DFT results

crystal, symmetry, case, observed, theory, remark, result
SnAl2SrO6, R32, -, -, PW91, doubtful, hole mass (harmonic mean over directions) 2.307 m_e
NiCdCl4, C2/m, "ε_[010] = +2.4%, uniaxial", -, rVV10, -, lattice constant a 11.52 Å; lattice constant b 3.758 Å; lattice constant c 6.443 Å; density 3.807 g/cm³; mean distance to the nearest neighbour 2.480 Å; shortest distance from Cl to its first shell of neighbours 2.419 Å
ordered W0.5Mo0.5S2, -, "two-dimensional crystal, ΔL/L0 = +2% along the in-plane direction orthogonal to a shortest lattice vector, other dimensions clamped", -, r2SCAN meta-GGA, -, electron effective mass 0.35 m_e
Mn2In2N3Cl3, P-6m2, -, -, GGA-PBEsol, doubtful: it includes the strain energy of another functional's geometry, formation energy -0.1 eV/atom
MoTaSeSTe2, P3m1, -, -, LDA (VWN), -, density of states within about 0.2 eV of the Fermi level 0.591 states/eV per atom
CdMg4O5, I-4m2, -1.6% biaxial strain in the (001) plane, -, DFT-LDA, -, computed band gap 1.8 eV
zirconium orthosilicate (ZrSiO4), Cmmm, at a pressure of 6 GPa, "ZrSiO4 (zircon, I41/amd) at ambient pressure: density 4670 kg/m³, or 4.67 g/cm³", GGA-PBEsol, -, lattice constant a 6.327 Å; lattice constant b 6.490 Å; lattice constant c 2.939 Å; density 5.045 g/cm³; mean distance to the nearest neighbour 1.842 Å; shortest distance from Si to its first shell of neighbours 1.759 Å
Ge3Si3C2, P3m1, -, -, DFT-LDA, -, density of states within about 0.2 eV of the Fermi level 0.220 states/eV per atom
BaPbSn2O6, Fm-3m, -, -, HSE06@PBE, -, computed band gap 2.4 eV
β-tin, -, (001)-plane biaxial strain: +3%, -, GGA-PBE, -, strain normal to the (001) plane -1.843 %
GaCu3Ni3Ta, Pmmm, "ε_[100] = -2.4%, uniaxial", -, GGA-PBEsol, doubtful, "uniaxial stress, positive in tension -1.328 GPa"
ordered Hf0.25Ti0.75Si, Pm, strained +0.75% in shear between [100] and [010], -, r2SCAN meta-GGA, -, density of states within about 0.4 eV of the Fermi level 0.350 states/eV per atom; energy relative to the unstrained cell 0.410 meV/atom; shear stress 1.143 GPa
cubic boron phosphide, -, -, "bulk modulus 179 GPa (cubic zinc-blende, single crystal, 300 K, single-crystal synchrotron XRD in diamond anvil cell)", DFT-LDA, -, bulk modulus 173 GPa
CaRu2PAs, I4mm, on the lattice of CaFe2PAs, -, DFT-LDA, -, density of states within about 0.2 eV of the Fermi level 0.431 states/eV per atom
MnSeTe, P21/c, +1.2% uniaxial strain along [001], -, PET-OMat-S (machine-learned potential), -, volume 19 Å³/atom
InCuPI, I212121, -, -, GGA-PBE, -, volume 28 Å³/atom
Cu3Au-type PtNi3, -, -, -, GGA-PBE, doubtful, mean Fermi velocity 2.324 10⁵ m/s
Ni6BSi2, P-62m, -, -, WC, -, computed band gap 0.0 eV
AlIn4Y3N8, C222, "[100] axis strained by +4.5%, remaining dimensions unchanged", -, MACE-MPA-0+D3(BJ) (machine-learned potential), -, "energy relative to the unstrained cell 19.73 meV/atom; uniaxial stress, positive in tension 10.19 GPa"
TaBaO3, Pm-3m, -, -, SCAN, -, computed band gap 0.0 eV
GaCo2CuO4, C2/m, (100)-plane biaxial strain: +1.6%, -, DFT-LDA, -, longest distance from Co to its first shell of neighbours 1.898 Å; strain normal to the (100) plane -1.053 %
Cr3MoO12, I4mm, at 6 GPa, -, GGA-PBEsol, doubtful, volume 12 Å³/atom
InNbYC, P63mc, -, -, SevenNet-0 (machine-learned potential), -, volume 19 Å³/atom
Co7PtGe7Si, Cm, (010)-plane biaxial strain: -2%, -, PET-OMat-S (machine-learned potential), -, "energy relative to the unstrained cell 4.593 meV/atom; mean in-plane stress, positive in tension -2.491 GPa"